Calculated properties

| formula | symmetry | system | functional | remark | result | measured |
|---|---|---|---|---|---|---|
| Cu3TaS4 | P-43m | - | GGA-PBEsol | without LO-TO splitting | highest optical phonon frequency at Γ 410 1/cm | Cu3TaS4 (P-43m): highest zone-centre phonon 413 cm⁻¹ (nanostructure, Raman) |
| MgCd3S4 | R3m | -4.5% biaxial strain in the (10-10) plane | HSE | - | theoretical Eg 2.35 eV | - |
| ZrNb2N | P4/nmm | - | PET-OMAD-S (machine-learned potential) | without LO-TO splitting | highest optical phonon frequency at Γ 515 1/cm | - |
| Sc2MnRu2Sn | P-3m1 | - | MACE-MPA-0 (machine-learned potential) | - | average volume per atom 16.5 Å^3/atom | - |
| SiS2 | P42/nmc | - | rev-vdW-DF2 | - | average volume per atom 20.8 Å^3/atom | SiS2 (I-42d): volume 21.34 Å³/atom (diffraction) |
| Mn2AlB2 MAB phase | Cmmm | - | MACE-MPA-0 (machine-learned potential) | without LO-TO splitting | highest optical phonon frequency at Γ 796 1/cm | - |
| Pb5SnTe6 | P-3m1 | - | GGA-PBEsol | - | K0 45 GPa | - |
| K3AuO2 | Ibam | - | r²SCAN+D3(BJ) | without LO-TO splitting | highest optical phonon frequency at Γ 504 1/cm | - |